When Ta4WN5 (P-6m2) (+2% uniaxial strain along [0001], other dimensions held) is calculated with DFT-PBEsol, the DOS within ~0.2 eV of EF is 0.252 states/eV per atom, the strain energy is 9.816 meV per atom and the uniaxial tensile stress (negative in compression) is 14.63 GPa. Experiment gives YRh (Pm-3m) at ambient pressure a volume of 19.77 Å³/atom (diffraction). When CsCl-type YRh (under 8 GPa) is calculated with DFT (LDA), the average volume per atom is 18 A^3/atom. We ran optB88-vdW on ZrNbO4 (P4/mmm) (+3.38% shear deformation between [110] and [001]) and found that its calculated band gap is 0.0 eV. We ran DFT-PBEsol on TiSnSi2O8 (C2) (remark: doubtful: the cells may differ in a second way, such as a distortion that only some of them made, so their differences needn't come from the stated change) and found that its calculated band gap is 3.6 eV. We ran DFT-PBE on KBaH3 (Pm-3m) and found that its calculated smallest direct gap is 1.889 eV. We ran SevenNet-l3i5 (machine-learned potential) on ZrSnTe4 (P-4m2) and found that its average volume per atom is 32 A^3/atom. When Li2TaSbO6 (R3) is calculated with vdW-DF, the calculated smallest direct gap is 3.462 eV. We ran DFT-r2SCAN on BaSrCd4As4 (P-3m1) (at 1 GPa) and found that its relative volume change is -1.848 %.